{"compound": "LaAuSn", "space_group": "P63mc", "method": "r2SCAN", "volume per atom [Å^3/atom]": 26.4}
{"compound": "V3Mo5", "space_group": "P4/mmm", "method": "HSE06", "E_form [eV atom⁻¹]": -0.15}
{"compound": "LiIn2AsS2", "space_group": "I-4m2", "method": "LAK", "remark": "doubtful: it includes the strain energy of another functional's geometry", "E_form [eV atom⁻¹]": -0.95}
{"compound": "YLaRu2Sn2", "space_group": "P4mm", "method": "HSE06", "density of states N(E) averaged over approximately E_F ± 0.2 eV [states/eV per atom]": 0.514}
{"compound": "NiCu2In", "space_group": "P4/mmm", "method": "PBEsol", "Debye temperature derived from elastic moduli [K]": 328.8}
{"compound": "HfZrTiSe6", "space_group": "P312", "method": "vdW-DF-cx", "volume per atom [Å^3/atom]": 23.3}
{"compound": "FeCo4Mn", "space_group": "P6/mmm", "system": "+1.2% uniaxial strain along [0001]", "method": "MEAM (force field)", "volume per atom [Å^3/atom]": 11.4}
{"compound": "YTiCu", "space_group": "P4/nmm", "method": "rMS-RPBEl", "calculated energy band gap [eV]": 0.00}
{"compound": "TiO3", "space_group": "Cmcm", "method": "r2SCAN+D3(BJ)", "frequency of the lowest Γ-point optical mode (negative values denote imaginary frequencies) [cm⁻¹]": 143.4}
{"compound": "LaIr", "space_group": "P63/mmc", "method": "PBEsol", "frequency of the lowest Γ-point optical mode (negative values denote imaginary frequencies) [cm⁻¹]": 67.77}
{"compound": "RbGaH4", "space_group": "F-43m", "system": "+0.5% biaxial strain in the (111) plane", "method": "PBE0", "calculated min. direct gap [eV]": 6.828}
{"compound": "CuAuAl2O4", "space_group": "P-6m2", "system": "1 + 1 superlattice", "method": "GAM", "compression modulus [GPa]": 151}
{"compound": "Ba2SeS5", "space_group": "C2", "method": "r2SCAN", "E_form [eV atom⁻¹]": -1.27}
{"compound": "Cs3SbTe3", "space_group": "R3m", "method": "MACE-MPA-0 (machine-learned potential)", "single-crystal elastic constant C44 [GPa]": 3.47, "Hill-averaged Poisson ratio": 0.285, "v_L (polycrystal) [km/s]": 1.409, "isotropic aggregate V_S [km/s]": 0.773, "Debye temperature derived from elastic moduli [K]": 69.16}
{"compound": "germanium phosphide", "space_group": "P-3m1", "system": "on the lattice of SiP", "method": "HSE12", "remark": "doubtful: the gap is so narrow that the bands may be crossed or inverted", "calculated min. direct gap [eV]": 2.214, "experimental value": "unstrained GeP (C2/m): band gap = 0.9 eV"}
{"compound": "In6Te3Se2S", "space_group": "P1", "method": "rVV10", "compression modulus [GPa]": 25}
{"compound": "SrMn2Sb2", "space_group": "P-3m1", "system": "+2% biaxial strain in the (0001) plane", "method": "r2SCAN", "remark": "not the ground state; doubtful: it relaxed to a cell whose proportions differ from the given one's by over 8%; without LO-TO splitting", "highest phonon wavenumber at q = 0 (without LO–TO splitting) [cm⁻¹]": 177}
{"compound": "RbKBr2", "space_group": "Fm-3m", "method": "PET-MAD-S 1.6 (machine-learned potential)", "E_form [eV atom⁻¹]": -2.05}
{"compound": "NaCuC2", "space_group": "P4/mmm", "system": "+0.5% uniaxial strain along [100]", "method": "rev-vdW-DF2", "volume per atom [Å^3/atom]": 17.2}
{"compound": "tantalum pentoxide", "space_group": "Pmmn", "method": "TASK", "calculated energy band gap [eV]": 3.40, "experimental value": "Ta2O5 (phase not stated): band gap = 3.9 eV"}
{"compound": "Sn3WSSe7", "space_group": "Pm", "method": "r2SCAN+rVV10", "density of states N(E) averaged over approximately E_F ± 0.4 eV [states/eV per atom]": 0.264}
{"compound": "AuAgSn", "space_group": "F-43m", "method": "LDA", "single-crystal elastic constant C44 [GPa]": 8.60, "Hill-averaged Poisson ratio": 0.472, "v_L (polycrystal) [km/s]": 3.144, "isotropic aggregate V_S [km/s]": 0.719, "Debye temperature derived from elastic moduli [K]": 88.52}
{"compound": "InGaS2", "space_group": "R3m", "method": "r2SCAN+D3(BJ)", "remark": "without LO-TO splitting", "highest phonon wavenumber at q = 0 (without LO–TO splitting) [cm⁻¹]": 340}
{"compound": "ZrPd3", "space_group": "I4/mmm", "method": "PBEsol", "directionally averaged resistivity–mean free path product [10⁻¹⁶ Ω m²]": 16.19, "in-plane ρ_0 × λ (⊥ c) [10⁻¹⁶ Ω m²]": 16.07, "c-axis resistivity–mean free path product [10⁻¹⁶ Ω m²]": 16.43, "Hill-averaged Poisson ratio": 0.319, "v_L (polycrystal) [km/s]": 5.239, "isotropic aggregate V_S [km/s]": 2.701}
{"compound": "Ti4FeS4", "space_group": "I4/m", "method": "HSE06", "density of states N(E) averaged over approximately E_F ± 0.4 eV [states/eV per atom]": 0.329, "spin polarization around the Fermi energy [%]": 2.71, "largest local spin magnetic moment μ_spin [μ_B]": 2.757}
{"compound": "Hf2PtS6", "space_group": "P-3m1", "method": "optB88-vdW", "volume per atom [Å^3/atom]": 21.0}
{"compound": "HfTa4NbC6", "space_group": "P3m1", "method": "PBEsol", "density of states N(E) averaged over approximately E_F ± 0.4 eV [states/eV per atom]": 0.300, "polycrystalline shear modulus in the Voigt-Reuss-Hill approximation [GPa]": 226.9, "modulus of elasticity (Hill average) [GPa]": 551.8, "single-crystal elastic constant C11 [GPa]": 611.9, "single-crystal elastic constant C12 [GPa]": 159.6, "single-crystal elastic constant C13 [GPa]": 199.1}
{"compound": "Fr2Tl2I3Br", "space_group": "Pm", "system": "+1% uniaxial strain along [001]", "method": "HSE06", "a-axis length [Å]": 9.032, "b lattice parameter [Å]": 5.226, "unit-cell edge length c [Å]": 9.230, "mass density [g/cm3]": 5.312, "average nearest-neighbor distance [Å]": 3.601, "minimum first-shell coordination distance d_min of Tl [Å]": 3.521}
{"compound": "AgCuZnSiTe4", "space_group": "I-4", "method": "PET-MAD-S 1.6 (machine-learned potential)", "remark": "without LO-TO splitting", "highest phonon wavenumber at q = 0 (without LO–TO splitting) [cm⁻¹]": 334}
{"compound": "B4P2BiSb", "space_group": "P-4m2", "method": "HISS", "Debye temperature derived from elastic moduli [K]": 597.5}
{"compound": "SrCaNCl", "space_group": "R-3m", "method": "revTPSS", "volume per atom [Å^3/atom]": 21.1}
{"compound": "Na2LiTaSSe3", "space_group": "Cm", "method": "PBEsol", "static k value": 3.7}